revPBE gives the (112̄0) facet of RbCsI₂ (space group #166) (10.8 Å slab) a calculated electronic band gap of 3.8 eV.

LDA predicts that Cu₄Ag₂RhCo (space group #129) has a calculated electronic band gap of 0.0 eV.

revPBE predicts that TiZrO₄ (space group #12) has a calculated electronic band gap of 2.7 eV. Experiment gives TiZrO4 (alloy, Pbcn) a band gap of 3.65 eV (diffuse reflectance at room temperature).

r2SCAN+rVV10 predicts that an ultrathin sheet of 2H-TaS₂ (3-layer-thick film) has a calculated electronic band gap of 0.0 eV.

HSE06 gives the (0001) facet of beta-Sn₃N₄ (8.6 Å slab) a calculated electronic band gap of 1.0 eV. When bulk Sn3N4 (γ, spinel, Fd-3m) is measured, the band gap is 1.55 eV.

PBEsol predicts that the (001) facet of rock salt CdO (9.4 Å slab) has a calculated electronic band gap of 0.0 eV. As measured, bulk CdO (Fm-3m) has an optical gap of 2.1 eV (mostly optical values, may exceed electronic gap).

HSE06@PBE gives MoSSe (space group #8) a calculated electronic band gap of 1.4 eV. In experiments on MoSSe (Janus 1H monolayer, P3m1), the optical gap is 1.75 eV (monolayer, 77 K, photoluminescence).

PBE gives the (112̄0) facet of PbSiGe₂ (space group #160) (4.2 Å slab) a calculated electronic band gap of 0.4 eV.

HSE06 gives SnZnCdGeO₆ (space group #146) a calculated electronic band gap of 3.2 eV.

vdW-DF-cx gives ZrTa2C3 (space group Immm) a calculated electronic band gap of 0.0 eV.

GW (G0W0@PBEsol) gives GaInO₃ (space group #161) a calculated electronic band gap of 3.1 eV. In experiments on GaInO3 (β-Ga2O3 type, C2/m), the band gap is 3.3 eV (approximate).

HSE06@PBE gives Hf₂P₂S (space group #164) a calculated electronic band gap of 0.6 eV.